First-principles data

When C6H12S2 (P-1) is calculated with PET-MAD-S 1.6+D3(BJ) (machine-learned potential), the cell volume per atom is 10.1 Å^3/atom.

We ran HSE06+D3 on C<sub>8</sub>H<sub>4</sub>N<sub>2</sub>Se<sub>2</sub> (P2<sub>1</sub>/c, monoclinic) (at a pressure of 0.5 GPa) and found that its computed E<sub>gap</sub> is 3.67 eV.

We ran LDA on Zr2PdMn3Al2 (P3m1) (no spin) (remark: doubtful: it includes the strain energy of another functional's geometry) and found that its ΔE vs. FM start is -357.3 meV per Mn atom.

We ran WC on Hg<sub>2</sub>MgTe<sub>5</sub>Zn<sub>2</sub> (Cm, monoclinic) (remark: doubtful: it includes the strain energy of another functional's geometry) and found that its formation energy is -0.33 eV/atom.

We ran GFN1-xTB (tight binding) on Ti8Ir (I4/mmm) (at 12 GPa) and found that its cell volume per atom is 15.8 Å^3/atom.

When MoTi3S4Se4 (P3m1) is calculated with r²SCAN+rVV10, the formation energy is -1.21 eV/atom.

When Co<sub>4</sub>Ni<sub>5</sub>Pt (Amm2, orthorhombic) (under +3.6% shear between [100] and [001]) is calculated with HSE06 (remark: doubtful: the cells may be in different spin or electronic states, so their differences needn't come from the stated change), the near-Fermi-level density of states (DOS, window half-width ≈ 0.2 eV) is 0.220 states/eV per atom, the spin polarization P close to the Fermi level is -6.89 % and the maximum spin magnetic moment on a single atom is 2.274 μB.

When AlGa<sub>3</sub>O<sub>14</sub>Si<sub>4</sub> (P1, triclinic) is calculated with BLYP, the computed direct band gap is 4.217 eV.

We ran HSE06 on AgIn<sub>9</sub>Ni<sub>5</sub> (P31m, trigonal) ((0001) in-plane biaxial strain of +2%) and found that its cell volume per atom is 18.8 Å^3/atom.

We ran r2SCAN on AgCu<sub>3</sub> (P4/nmm, tetragonal) (remark: doubtful: two programs disagree under PBEsol) and found that its 193 nm refractive index is 1.050.

When As<sub>3</sub>PbPd<sub>4</sub>Sr<sub>2</sub> (P-4m2, tetragonal) ((110) in-plane biaxial strain of -1.5%) is calculated with MS-B86bl (remark: doubtful), the energy relative to the unstrained structure is 3.319 meV atom⁻¹.

When HgMgPd<sub>2</sub>Sr (I-4m2, tetragonal) is calculated with PBEsol, the cell volume per atom is 21.8 Å^3/atom.

When O<sub>6</sub>Ta<sub>2</sub>V (P4<sub>2</sub>/mnm, tetragonal) is calculated with HISS (remark: not the ground state), the cell volume per atom is 11.5 Å^3/atom. In experiments on it, the volume is 11.05 Å³/atom (diffraction).

When Ge<sub>2</sub>SnTe<sub>4</sub> (C2/m, monoclinic) is calculated with PBEsol, the near-Fermi-level density of states (DOS, window half-width ≈ 0.2 eV) is 0.375 states/eV per atom.

When CsMg4SbAs2 (P4/mmm) (+2% biaxial strain in the (100) plane, other dimensions held) is calculated with HSE06, the computed direct band gap is 1.535 eV, the energy relative to the unstrained structure is 4.439 meV atom⁻¹ and the average in-plane normal stress (+ tensile, − compressive) is 1.181 GPa.

When Fe2NiIrGe8 (Immm) is calculated with PBEsol, the cell volume per atom is 17.3 Å^3/atom.

When LaLu<sub>2</sub>O<sub>6</sub>Y (P4/mmm, tetragonal) is calculated with r2SCAN, the hole effective mass (harmonic mean over directions) is 0.888 mₑ.

We ran r2SCAN on La3Rh4Ge4 (Immm) (-1.5% biaxial strain in the (001) plane) and found that its a is 4.130 angstrom, its cell parameter along the b axis is 4.181 angstrom, its c-axis lattice parameter is 25.73 angstrom, its D<sub>calc</sub> is 8.363 g/cm3, its average nearest-neighbor distance is 2.655 angstrom and its shortest bond length from Ge to its first coordination sphere is 2.448 angstrom. Experimentally, La3Rh4Ge4 (Immm) has a = 4.175, b = 4.241, c = 25.234 Å (X-ray diffraction, on the paper's own axes). Experimentally, unstrained La3Rh4Ge4 (U3Ni4Si4 type, Immm) has a density of 8.32 g/cm³.

When Ag<sub>6</sub>Co (R-3m, rhombohedral) is calculated with MACE-MPA-0 (machine-learned potential), the frequency of the lowest Γ-point optical mode (negative values denote imaginary frequencies) is 27.87 1/cm.

We ran PBEsol on Ir<sub>9</sub>MnV<sub>2</sub> (P4/mmm, tetragonal) (remark: not the ground state; without LO-TO splitting) and found that its highest Γ-point phonon frequency is 261 1/cm.

We ran PET-MAD-S 1.6 (machine-learned potential) on NaInHfF6 (P312) (+1% biaxial strain in the (10-10) plane) and found that its energy relative to the unstrained structure is 0.372 meV atom⁻¹ and its average in-plane normal stress (+ tensile, − compressive) is 0.267 GPa.

When Ag<sub>2</sub>SeSrTe (P3m1, trigonal) ((10-10) in-plane biaxial strain of -1.5%) is calculated with PET-OMAD-S (machine-learned potential), the cell volume per atom is 25.5 Å^3/atom.

We ran r2SCAN on As<sub>3</sub>Ga<sub>7</sub>N<sub>2</sub>Sb<sub>2</sub> (R3m, rhombohedral) (at a pressure of 1 GPa) and found that its cell volume per atom is 20.7 Å^3/atom.

We ran WC on Ta2WCo5 (Pmmm) and found that its near-Fermi-level density of states (DOS, window half-width ≈ 0.2 eV) is 1.017 states/eV per atom.